Computed values

According to GGA-PBEsol, Sn2TiTaO6 in Pmm2 (+2% biaxial strain in the (001) plane) has a cell volume per atom of 13 Å³/atom. At the AM05 level, ordered Mg0.5Zn0.5O in Cm, No. 8 shows a cell volume per atom of 12 Å³/atom. In experiments on unstrained WSe2 (P63/mmc), the volume is 20.15 Å³/atom (diffraction). At the PBE+D3(BJ) level, 2H-WSe2 in P63/mmc, No. 194 (+1% uniaxial deformation along [1-100]) shows a cell volume per atom of 20 Å³/atom. Measurements on MoN (P63mc) find a volume of 10.01 Å³/atom (diffraction). According to PET-OMAD-S (machine-learned potential), NiAs-type MoN has a cell volume per atom of 10 Å³/atom. According to MACE-MPA-0 (machine-learned potential), Pb2SnSe4 in Ama2, No. 40 has a cell volume per atom of 31 Å³/atom. At the GGA-PBE level, Zr2Fe3Ge in P63/mmc (no spin) shows an energy relative to the ferromagnetically initialized state of 244.7 meV per Fe atom. According to HSE, AlB5N6 in P-6m2 has a computed smallest valence-to-conduction band gap at the same k-point of 5.121 eV. Experimentally, GeO2 (P42/mnm) has a shear modulus of 150.9 GPa (rutile, 293 K, Hill average of single-crystal elastic constants, ultrasonic pulse), a Young's modulus of 378 GPa (tetragonal), a C11 of 337.2 GPa (single crystal, ultrasonics), a C12 of 188.2 GPa (single crystal, ultrasonics), a C13 of 187.4 GPa (single crystal, ultrasonics) and a C33 of 599.4 GPa (single crystal, ultrasonics). At the rigid-ion Morse (force field) level, rutile GeO2 in P42/mnm shows an isotropic shear modulus μ (Hill approximation) of 164.2 GPa, an E_VRH of 412.4 GPa, an elastic stiffness constant C11 of 435.1 GPa, an elastic stiffness constant C12 of 184.0 GPa, an elastic stiffness constant C13 of 184.4 GPa and an elastic stiffness constant C33 of 576.8 GPa. According to DFT-LDA, InAl3P3As in Pmm2 (remark: doubtful: it includes the strain energy of another functional's geometry) has a ΔEf of -0.5 eV per atom. According to GGA-PBE, GaAlN2 in P3m1 (-1% biaxial strain in the (0001) plane) has a total energy per atom referenced to zero strain of 3.144 meV atom⁻¹ and an avg. in-plane stress (+ = tension) of -4.432 GPa. According to DFT-LDA, a sheet of BiSbS3 (+1.6% biaxial strain in its plane) has a total energy per atom referenced to zero strain of 4.331 meV atom⁻¹ and an average in-plane stress (tensile positive) of 1.593 N/m. At the SevenNet-l3i5 (machine-learned potential) level, FeInGaO4 in R3m, No. 160 (remark: not the ground state) shows a cell volume per atom of 12 Å³/atom. At the GGA-PBEsol level, KInSn2O6 in I-42m, No. 121 (under an applied pressure of 4 GPa) shows a cell volume per atom of 13 Å³/atom. According to MACE-MPA-0 (machine-learned potential), Li2MnCoAs2 in P-4m2, No. 115 (biaxially strained by -2.4% in the (001) plane) has a total energy per atom referenced to zero strain of 8.072 meV atom⁻¹ and an avg. in-plane stress (+ = tension) of -3.791 GPa. At the PET-OMAD-S+D3(BJ) (machine-learned potential) level, CdMgSSe in P3m1, No. 156 (remark: without LO-TO splitting) shows a highest-frequency Γ mode without LO–TO splitting of 329 cm⁻¹. At the SCAN level, Ba3HfTi2O9 in Pmm2, No. 25 (remark: doubtful: it includes the strain energy of another functional's geometry) shows a ΔEf of -3.6 eV per atom. According to PET-OMat-S (machine-learned potential), Hf3V5N8 in Pmm2 has a bulk modulus B0 of 272 GPa. According to GGA-PBE, Mo2Fe in Fmmm, No. 69 (+3% uniaxial deformation along [001]) (remark: doubtful) has a net magnetic moment μ of 0.7 μB/atom. At the GGA-PBE level, Ta2O5 in Cmmm, No. 65 (biaxially strained by -1% in the (100) plane) (remark: without LO-TO splitting) shows a highest-frequency Γ mode without LO–TO splitting of 850 cm⁻¹. According to GGA-PBEsol, ordered Si0.5Ge0.5 in R-3m, No. 166 (biaxially strained by -0.75% in the (0001) plane) has a lattice parameter a of 3.899 Å, a unit-cell parameter c of 19.32 Å, a calculated density of 3.944 g/cc, an avg. NN distance rNN of 2.390 Å, a d_min(Ge–first shell) of 2.405 Å and a longest Ge–neighbour distance in the first coordination sphere of 2.416 Å. According to GGA-PBE, SrCeO3 in P3m1 (-4.5% biaxial strain in the (0001) plane, other dimensions held) has a total energy per atom referenced to zero strain of 67.56 meV atom⁻¹ and an avg. in-plane stress (+ = tension) of -16.58 GPa. According to HSE06@PBE, Ge2CO6 in C222, No. 21 (cell parameters taken from Si2CO6) has a computed band gap of 6.1 eV. At the MACE-MPA-0 (machine-learned potential) level, Al3V3As8 in P-6, No. 174 shows a lowest ω_opt(Γ) (< 0 if imaginary) of -82.98 cm⁻¹. According to GGA-PBEsol, ordered Ge0.25Si0.75 in P3m1, No. 156 has a lattice parameter a of 3.862 Å, a unit-cell parameter c of 6.378 Å, a calculated density of 3.163 g/cc, an avg. NN distance rNN of 2.366 Å, a d_min(Si–first shell) of 2.360 Å and a longest Si–neighbour distance in the first coordination sphere of 2.410 Å.